CdSnP2 [P3m1], at 3 GPa / PET-OMat-S (machine-learned potential) / mean atomic volume: 25.2 Å³ per atom
α-TeO2 [P41212] / SevenNet-0 (machine-learned potential) / mean atomic volume: 15.8 Å³ per atom [experimental value: volume = 14.66 Å³/atom (diffraction)]
cubic BTO / rigid-ion Morse (force field) / relative energy E$_{rel}$ (reference: P63/mmc structure): -29.95 meV/atom
TiS2 [P-3m1], -2.4% biaxial strain in the (0001) plane / GFN1-xTB (tight binding) (remark: doubtful: it relaxed to a cell whose proportions differ from the given one's by over 8%) / computed E$_{gap}$: 0.00 eV [experimental value: unstrained TiS2 (P-3m1): band gap = 0.2 eV (approximate, degenerate semiconductor)]
NbVO5 [Cc], +4.5% uniaxial strain along [001], other dimensions held / GGA-PBE / computed E$_{gap}$: 1.98 eV
ScInAlGaO$_{6}$ [R3], (0001)-plane biaxial strain: -1.5% / GGA-PBEsol / a-axis lattice constant: 5.046 Å / c: 14.10 Å / ρ$_{calc}$: 5.646 g cm⁻³ / average distance from each atom to its closest neighbor: 1.938 Å / shortest Ga–X distance (X in the first shell): 1.941 Å / distance from gallium to the furthest atom in its first coordination sphere: 2.054 Å
27R-silicon carbide [R3m], (0001)-plane biaxial strain: -1.2% / GGA-PBEsol / average electron effective mass: 0.39 m₀ [experimental value: unstrained SiC (6H, P63mc): electron mass = 0.69 m_e]
CdZnS$_{2}$ [Cm], [100], [010] shear strain component = +5.4% / Stillinger-Weber (force field) / strain-induced change in total energy: 6.691 meV/atom / σ$_{shear}$: 1.808 GPa
Zn2SSe [P3m1] / PET-OMAD-S (machine-learned potential) (remark: without LO-TO splitting) / highest phonon wavenumber at q = 0 (without LO–TO splitting): 300 1/cm
Ga$_{8}$Se$_{5}$S$_{3}$ [P3m1], (0001)-plane biaxial strain: -1.5% / PBE+D3(BJ) / mean atomic volume: 22.8 Å³ per atom
In$_{2}$TeS [R$\bar{3}$m], external pressure of 1.5 GPa / GGA-PBEsol / relative volume change: -2.446 %
FeCoNi [P3m1], +3% uniaxial strain along [0001], other dimensions held / GGA-PBE / total magnetic moment per atom: 1.60 μB per atom [experimental value: unstrained Fe0.333Co0.333Ni0.333 (alloy, Fm-3m): saturation moment per atom = 1.702 μB (5 K, SQUID magnetometry)]